First-principles data

## C10H4Cl2N2S (space group P-1), at 6 GPa
rVV10 results
volume: 10.2 Å³/atom
measured: C10H4Cl2N2S (P-1) at ambient pressure: volume 13.25 Å³/atom (299 K, diffraction)

## O3Pb2Zn (space group P-3m1, no. 164)
DFT-PBEsol results
lowest optical phonon at the zone centre (negative if imaginary): -115.8 cm⁻¹

## AsSU (space group P4/nmm, no. 129)
DFT-HSE06 results
calculated band gap: 0.00 eV
measured: band gap 0 eV (a metal, no gap)

## Bi3Ga4Sb (space group P-43m, no. 215)
DFT-PBEsol results
density of states within about 0.2 eV of the Fermi level: 0.074 states/eV per atom